Calculated properties

At the TM level, Zn2Ni3CoSc6 (I4mm) ((001) biaxial strain, ε_∥ = +1.6%, ε_⊥ = 0) shows a density of electronic states g(E) within roughly 0.4 eV on either side of the Fermi level of 0.703 states/eV per atom.
According to BLYP, cubic double perovskite strontium aluminum tantalate (biaxially strained by +3% in the (110) plane) has a calculated E_gap of 3.44 eV.
According to HSE, Ga4InAs4Sb (R3m) has a calculated E_gap of 0.00 eV.
According to r²SCAN, Sn2CaSrO6 (Pmc21) (constrained to the SrCaPb2O6 lattice) has an average nearest-neighbor distance ⟨d_NN⟩ of 2.200 angstrom and an avg. NN distance at the Sn site (6 neighbors) of 2.130 angstrom.
According to MS2, GaCu2ScO4 (P-3m1) has a calculated E_gap of 1.00 eV.
At the r²SCAN level, Al5Hf (Cmmm) shows a calculated E_gap of 0.00 eV.
According to r²SCAN, delafossite AgAlO2 (R-3m) (remark: without LO-TO splitting) has a highest phonon wavenumber at q = 0 (without LO–TO splitting) of 713 cm-1. In the lab, AgAlO2 (R-3m) shows a highest zone-centre phonon of 711 cm⁻¹ (3-layer polytype, powder, Raman).
According to PET-OMat-S (machine-learned potential), Ga3SeP2 (Immm) has a lowest q = 0 optical phonon frequency ν_opt (minus sign if imaginary) of -30.89 cm-1.
According to r²SCAN, SrCsAs (P4/nmm) has a density of 3.925 g/cc, an average nearest-neighbor distance ⟨d_NN⟩ of 3.304 angstrom, a lattice constant a of 5.480 angstrom, a c-axis length of 8.325 angstrom and an avg. NN distance at the Sr site (4 neighbors) of 3.137 angstrom.
According to HSE, SnTi2 (P63/mmc) (biaxially strained by +3% in the (0001) plane) has a strain energy of 30.51 meV/atom and a ⟨σ_∥⟩ (tension positive) of 8.550 GPa.
According to GGA-PBEsol, Ga3RuFe2 (P4/mmm) has a lowest q = 0 optical phonon frequency ν_opt (minus sign if imaginary) of 108.8 cm-1.
At the MS0 level, Mo3Ru3N4 (P4mm) shows a density of electronic states g(E) within roughly 0.2 eV on either side of the Fermi level of 0.540 states/eV per atom, a spin polarization near the Fermi level of -31.51 % and a largest single-site spin moment (m_max) of 0.687 μ_B.
According to evGW@r²SCAN, Ga2Cd2CaN4 (Cm) (constrained to the CaMg2Ga2N4 lattice) has a calculated direct gap E_g,dir of 1.653 eV.
At the MS-B86bl level, Ge6SiC (R3m) (+1% [0001] uniaxial strain) shows a calculated E_gap of 0.00 eV.
At the DFT-LDA level, Na3In2GaO6 (P-31m) (+2% uniaxial strain along [0001]) shows a calculated direct gap E_g,dir of 2.065 eV.
According to HISS+SOC, Sc2CoAl8 (P4/mmm) has a calculated E_gap of 0.00 eV.
At the PET-OMAD-S (machine-learned potential) level, AlGaInP3 (P3m1) shows a compression modulus of 74 GPa.
According to MACE-MPA-0 (machine-learned potential), PbSnBa2O6 (C2/m) (+1% [100] uniaxial strain) (remark: without LO-TO splitting) has a highest phonon wavenumber at q = 0 (without LO–TO splitting) of 632 cm-1.
According to HSE12s, RhInTe2 (R-3m) has a calculated E_gap of 0.00 eV.
At the r²SCAN+D3(BJ) level, AlGaHgTe3Se (P1) shows a direction-averaged hole mass m_h (harmonic mean) of 0.284 m_e.
According to r²SCAN+D3(BJ), Sn2LaKO6 (C2/m) (remark: doubtful) has a direction-averaged hole mass m_h (harmonic mean) of 4.838 m_e.
At the GGA-PBEsol level, BeZnSn2As4 (I-42m) shows a lowest q = 0 optical phonon frequency ν_opt (minus sign if imaginary) of 66.95 cm-1, a lattice thermal conductivity at room temperature, averaged over x, y and z of 18.18 W/(m K), a κ_L perpendicular to c at room temperature of 19.09 W/(m K), a c-axis lattice thermal conductivity at room temperature of 16.36 W/(m K) and an isotropic average of the lattice thermal conductivity tensor at room temperature in the absence of isotopic disorder of 18.99 W/(m K).
At the HSE level, InAgZr6 (Pm-3) shows a volume of 21.8 Å³/atom.
At the PBEsol+U level, MgCdZnO3 (P3m1) (-1% biaxial strain in the (0001) plane) shows a volume of 13.0 Å³/atom.
According to HSE, HfIn4O8 (C2/m) has a lowest q = 0 optical phonon frequency ν_opt (minus sign if imaginary) of 66.11 cm-1.
At the r²SCAN level, Sn2NiCuPd (P3m1) shows a ΔH_f of -0.16 eV atom⁻¹.
At the HSE06+BSE level, reidite-type hafnium silicate ((110) biaxial strain, ε_∥ = +2.4%, ε_⊥ = 0) shows a binding energy of the first direct exciton of 0.885 eV, a photon energy of the first optically allowed exciton resonance of 5.792 eV and a real part of the complex refractive index at 589 nm with excitonic effects of 2.063.
At the GGA-PBEsol level, CrTa2Ti (P4/mmm) shows a volume of 15.7 Å³/atom.
According to rigid-ion Morse (force field), MnSr2O3 (Immm) (remark: doubtful: it relaxed to a cell whose proportions differ from the given one's by over 8%; without LO-TO splitting) has a highest phonon wavenumber at q = 0 (without LO–TO splitting) of 574 cm-1.
According to AM05, α-titanium (-0.5% [11-20] uniaxial strain) has a density of electronic states g(E) within roughly 0.2 eV on either side of the Fermi level of 1.138 states/eV per atom, an average band velocity magnitude at E_F of 2.677 10⁵ m/s, a strain energy of 0.306 meV/atom and a uniaxial stress (+ tensile, − compressive) of -0.707 GPa.
At the GGA-PBEsol level, Nb2WC3 (Cm) (remark: without LO-TO splitting) shows a highest phonon wavenumber at q = 0 (without LO–TO splitting) of 644 cm-1.
According to DFT-LDA, WC-type niobium nitride (P-6m2) (biaxially strained by -2% in the (10-10) plane) has a density of electronic states g(E) within roughly 0.2 eV on either side of the Fermi level of 0.131 states/eV per atom, an orientationally averaged unscreened plasma frequency of 2.113 eV, a ρ × λ (directional average) of 44.03 10⁻¹⁶ Ω m², a strain energy of 21.32 meV/atom and a ⟨σ_∥⟩ (tension positive) of -16.37 GPa. Measurements on NbN (Fm-3m) find a plasma energy of 7.17 eV (film, 295 K, Drude-Lorentz fit to published optical spectra).